## Rb₂NiF₄ (space group I4/mmm), Ni-site Cu (CuNi), on 1 of 4 sublattice sites
DD-RSH-CAM results
remark: doubtful
calculated largest gap near EF: 9.614 eV

## In₂Ga₂Al₃P₇ (space group R3m), neutral Ga monovacancy (VGa) (site 2 of 2), 42 atoms per supercell
mBEEF results
remark: doubtful: the moment doesn't fit the electron count, so bands are partly filled on this k-mesh
calculated largest gap near EF: 0.909 eV
calculated energy gap between occupied and unoccupied states: 0.000 eV

## AgAlS₂ (space group P3m1), Al-site Te (TeAl), 25% Te doping
LDA results
calculated largest gap near EF: 0.313 eV
calculated energy gap between occupied and unoccupied states: 0.000 eV
expt.: AgAlS2 (I-42d): band gap = 3.19 eV (the energy of the direct band-edge exciton, at 300 K, by thermoreflectance spectroscopy, on a single crystal)

## alpha-Ge₃N₄, Ge-site Rh (RhGe) (site 2 of 2), on 1 of 12 sublattice sites
DD-RSH-CAM results
calculated largest gap near EF: 2.852 eV
calculated energy gap between occupied and unoccupied states: 2.852 eV
total spin magnetic moment of the cell: 1 μ_B
maximum local spin moment: 0.610 μ_B

## SnGe₇Se₇Te (space group Pmm2)
HISS results
calculated largest gap near EF: 0.357 eV
calculated energy gap between occupied and unoccupied states: 0.357 eV

## AlSeAt (space group C2/m), neutral Al antisite on the Se site (AlSe), 36 atoms per supercell
DD-PBE0 results
remark: doubtful
calculated largest gap near EF: 1.486 eV
calculated energy gap between occupied and unoccupied states: 1.486 eV

## Ba₂MgAl₂As₄ (space group P1̄)
vdW-DF2 results
calculated largest gap near EF: 0.467 eV
calculated energy gap between occupied and unoccupied states: 0.467 eV

## BaAl₂Se₂Te₂ (space group Cccm)
r2SCAN results
calculated largest gap near EF: 2.519 eV
calculated energy gap between occupied and unoccupied states: 2.519 eV

## InGa₂Al₄N₇ (space group R3m), N-site Se (SeN) (site 5 of 7), on 1 of 21 sublattice sites
r2SCAN results
calculated largest gap near EF: 0.932 eV
calculated energy gap between occupied and unoccupied states: 0.000 eV

## MgCdTe₂ (space group P1)
AM05 results
calculated largest gap near EF: 1.466 eV
calculated energy gap between occupied and unoccupied states: 1.466 eV

## CsYZnTe₃ (space group Cmcm), Y-site Bi (BiY), on 1 of 6 sublattice sites
LDA results
calculated largest gap near EF: 1.406 eV
calculated energy gap between occupied and unoccupied states: 1.406 eV

## Ba₃WO₆ (space group C2/m), O-site H (HO) (3-fold site), on 1 of 24 sublattice sites
HSE06 results
calculated largest gap near EF: 4.080 eV
calculated energy gap between occupied and unoccupied states: 0.000 eV

## HfTi2SiO8 (space group P2)
HSE06 results
calculated largest gap near EF: 4.187 eV
calculated energy gap between occupied and unoccupied states: 4.187 eV

## TlGeSbBr₆ (space group P312), neutral Br monovacancy (VBr), 27 atoms per supercell
LDA results
calculated largest gap near EF: 0.885 eV
calculated energy gap between occupied and unoccupied states: 0.232 eV

## α-HgS, Hg-site Mo (MoHg), on 1 of 12 sublattice sites
r²SCANh results
remark: doubtful: the moment doesn't fit the electron count, so bands are partly filled on this k-mesh
calculated largest gap near EF: 1.126 eV
calculated energy gap between occupied and unoccupied states: 0.000 eV
total spin magnetic moment of the cell: 2.5 μ_B
maximum local spin moment: 2.016 μ_B
expt.: undoped HgS (α (cinnabar, hexagonal), P3121): band gap = 2.0 eV

## MgCdSSe (space group P3m1)
r2SCAN results
calculated largest gap near EF: 1.761 eV
calculated energy gap between occupied and unoccupied states: 1.761 eV